With r2SCAN0, we obtain for tetrarooseveltite (BiAsO4) ((110) in-plane biaxial strain of -1.5%) a calculated band gap of 5.38 eV.

With HSE06, we obtain for rock-salt YSe a calculated band gap of 0.00 eV. Measurements on it find a band gap of 0 eV (a metal, no gap).

Calculations on AlNaGeO4 (I-4, no. 82) (in the unit cell of NaGaGeO4) with HSE06 yield a calculated band gap of 5.91 eV.

With r²SCAN, we obtain for NiBaO3 (P63mc, no. 186) (+2% biaxial strain in (0001), no Poisson relaxation) (remark: doubtful) a calculated band gap of 1.73 eV.

Calculations on B2 RuSi with HSE06 yield a calculated band gap of 0.00 eV. Measurements on RuSi (P213) find a band gap of 0.26 eV (electrical transport).

With HSE06, we obtain for Al5InAs3P3 (P3m1, no. 156) ((0001) in-plane biaxial strain of -2%) a calculated band gap of 0.99 eV.

Calculations on In3PAsSb (Cm, no. 8) with SOGGA yield a calculated band gap of 0.00 eV.

Calculations on NiCa2 (I4/mcm, no. 140) (in the unit cell of Ca2Rh) with PBEsol yield a calculated band gap of 0.00 eV.

With HSE06, we obtain for wolframite-type NbScO4 (+2% [001] uniaxial strain) a calculated band gap of 5.13 eV. In the lab, unstrained NbScO4 (monoclinic wolframite-type, P2/c) shows a band gap of 4.8 eV (powder, UV-vis diffuse reflectance).

With HSE06+D3(BJ), we obtain for Pt4La4IBr3 (Cm, no. 8) a calculated band gap of 1.51 eV.

Calculations on MoTaCN (P-3m1, no. 164) with HSE06 yield a calculated band gap of 0.00 eV.

Calculations on V2HfO4 (Imma, no. 74) with HSE06 yield a calculated band gap of 3.17 eV.

With LDA (VWN), we obtain for Pb3Mo2Sb (Fmm2, no. 42) (in the unit cell of Mo2Sn3Sb) a calculated band gap of 0.00 eV.

Calculations on 3R-WS2 ([11-20]–[0001] shear strain: +4.5%) with r2SCAN+D3(BJ) yield a calculated band gap of 1.13 eV. When unstrained WS2 (3R, R3m) is measured, the optical gap is 2.07 eV.

With mBJ, we obtain for ZnO a calculated band gap of 2.60 eV. Experiment gives it a band gap of 3.2 eV (300 K).

Calculations on Cs3PS3 (R3m, no. 160) (-0.75% [1-100] uniaxial strain) with DD-RSH-CAM yield a calculated band gap of 4.28 eV.